K2NiF4-type Ca2SiO4 by r2SCAN+rVV10 -> volume 10 Å³ per atom [experimental value: Ca2SiO4 (P21/c): volume = 12.33 Å³/atom (diffraction)]
Tl2Mn2O7 (Fd-3m, cubic) by r2SCAN -> net magnetic moment 0.5 μB per atom [experimental value: saturation moment per atom = 0.498 μB (pyrochlore)]
Cu2MoO4 (C2/c, monoclinic) by r2SCAN+rVV10 -> bulk modulus 76 GPa
NdSe2 (P21/c, monoclinic) by r2SCAN+rVV10 -> density 6.76 g/cm³, energy above competing phases -3 meV/atom
AgZnGaS3 (I-42d, tetragonal) by evGW0 -> computed band gap 2.7 eV
Ca5Al2Bi6 (Pbam) by r2SCAN+rVV10, for its lowest face -> surface energy 0.53 J/m², work function 3.77 eV
SrZr63 (Im-3m, cubic) by r2SCAN -> volume 23 Å³ per atom
Li3Rh2Ga3 (R3m) by PET-OMat, on slabs that it relaxed and DFT didn't -> mean surface energy of the equilibrium shape, from slabs that a learned potential alone relaxed 0.87 J/m², share of the equilibrium shape on its main form of face, from slabs that a learned potential alone relaxed 42 %, flatness of the equilibrium shape, from slabs that a learned potential alone relaxed 1.12, elongation of the equilibrium shape, from slabs that a learned potential alone relaxed 1, sphericity of the equilibrium shape, from slabs that a learned potential alone relaxed 0.91
Sc5SbTe5 (C2/m), (010) surface by r2SCAN -> surface energy 0.4 J/m²
Sn3Se4 (R-3m, rhombohedral) by r2SCAN -> bulk modulus 28 GPa
YMnB (P4/nmm, tetragonal) by r2SCAN (remark: the magnetic order is undecided) -> largest atomic moment 2.11 μB, magnetisation 0.48 T, size of the spin polarisation at Fermi level 11 %, lead of parallel spins over the best other order 4 meV per magnetic atom
Zn16VW7O32 (C2, monoclinic) by r2SCANh -> computed band gap 0.0 eV
InAl3P4 (P-43m, cubic), start: r²SCAN by GW (G0W0 from r2SCAN) -> computed band gap 2.7 eV
Sc6SiS5 (C2/m), (131) surface by r2SCAN -> surface energy 0.7 J/m²
Cu2HgGeSe2S2 (C2, monoclinic) by r2SCAN -> formation energy -0.3 eV per atom
Ga4ZrO8 (C2/m) by HSE06 -> computed least direct gap 4.71 eV, computed band gap with spin-orbit coupling 4.69 eV, density 5.40 g/cm³, energy above competing phases 31 meV/atom